DFT results

According to DFT-HSE06, silicon replacing aluminum (next to 2 P and 2 Sb) in AlIn2PSb2 in Cm (on 1 of 6 sublattice sites) has a computed width of the largest electronic gap close to E_F of 0.271 eV and a computed electronic gap between occupied and empty levels of 0.000 eV. According to DFT-r2SCAN, GaAlCuLiSe4 in I-4 has an isotropic shear modulus μ (Hill approximation) of 25.55 GPa, an E_VRH of 66.49 GPa, a maximum phonon frequency at Γ (simulation cell) of 390.4 1/cm, an E_mix (ref. LiCuAl2Se4 and LiCuGa2Se4, both I-42m) of 0.983 meV/atom, a ν_VRH of 0.301 and a longitudinal wave speed c_L in a polycrystal of 4.474 km/s. According to WC+SOC, AuAgRb2Cs2P2 in C2 has a directionally averaged hole effective mass (harmonic mean) of 1.690 m_0. According to DFT-r2SCAN, the (100) surface of Cs3Ag2Cl3Br2 in I4/mmm (5.1 Å film) has an EA of 2.30 eV. According to r2SCAN+rVV10, the (100) FeLaCN surface in P4/nmm (slab thickness = 3.6 Å) has an E_surf of 1.97 J/m^2. According to r2SCAN+D3(BJ)-ATM, the (100) surface plane of barite (BaSO4) (slab thickness = 4.4 Å) has an EA of 1.06 eV. According to SG4, the (11-20) surface of Ti2TaNbC3 in R3m (7.7 Å film) has a WF of 3.39 eV. At the DFT-r2SCAN level, Bi4GaAl3Cd4Te4 in R3m shows a mean atomic volume of 33.6 Å^3/atom. At the r2SCAN+rVV10 level, the (010) Mn3NaO6 surface in C2/m (slab thickness = 8.4 Å) shows an ionization energy of 5.26 eV. According to rVV10, the (100) surface of YNbIr2Sb2 in Pmn21 (8.9 Å film) (remark: doubtful: it includes the strain energy of another functional's geometry) has an E_surf of 1.57 J/m^2. At the optB88-vdW level, the (110) surface of Ti2WAl in P4/mmm (6.8 Å film) (remark: doubtful: it includes the strain energy of another functional's geometry) shows an E_surf of 2.33 J/m^2. According to DFT-PBEsol, manganese replacing titanium (site 1 of 2) in Ti2NbTa3C6 in P3m1 (on 1 of 8 sublattice sites) has a cell length a of 3.108 Å, a lattice parameter c of 15.16 Å, an average distance from the dopant site to its 6 nearest neighbors of 2.137 Å and a change in average atomic volume of -0.577 %. At the DFT (LDA) level, Pd substituting for Co (next to 8 Si) in VCo3Si5 in I-4m2 (1 in 12) shows a density of states within about 0.4 eV of the Fermi energy of 0.316 states/eV per atom. At the DFT-HSE06 level, a neutral vacant indium site (site 3 of 5) in ordered InP0.5As0.5 in Pmm2 (vs. pure elements, 32 atoms/cell) (remark: doubtful: it includes the strain energy of another functional's geometry) shows a defect formation energy of 4.54 eV. At the DFT-HSE06 level, silicon replacing germanium (next to 3 Pd) in CuPdLa2Ge2 in P-6m2 (5.56% Si doping) (remark: doubtful) shows a density of states within about 0.4 eV of the Fermi energy of 0.442 states/eV per atom. At the DFT-r2SCAN level, scandium replacing tantalum in double perovskite TaAlSr2O6 (on 1 of 4 sublattice sites) shows a ΔE_sub of 4.15 eV. According to HISS, lead replacing magnesium (4-fold site) in Mg2Ge in P31m (on 1 of 18 sublattice sites) has a density of states within about 0.4 eV of the Fermi energy of 0.205 states/eV per atom. According to MACE-MPA-0 (machine-learned potential), SrCa2Pd2 in P4/mbm has a lowest zone-center optical phonon frequency (negative if imaginary) of 50.32 1/cm. At the DFT-r2SCAN level, AlCu2Pd in F-43m shows a computed band gap of 0.00 eV. At the rVV10 level, a two-dimensional (2D) nanosheet of ZrS2I2 in P-1 (N = 3 layers) shows a cleaving energy of 0.29 J/m^2. According to DFT-PBEsol, the (100) MoTi3C4 surface in I4/mmm (slab thickness = 6.4 Å) has a WF of 3.92 eV. According to HSE12s, La2Mg in Cmcm has a computed band gap of 0.00 eV. According to DFT-HSE06, Pb3GeSi14C2 in Pm has a computed band gap of 0.00 eV. According to DFT-PBEsol, the (100) Ruddlesden-Popper TiSr2O4 surface (slab thickness = 7.7 Å) has a computed band gap of 2.40 eV. In experiments on bulk TiSr2O4 (I4/mmm), the band gap is 3.5 eV (powder, UV-Vis against BaSO4).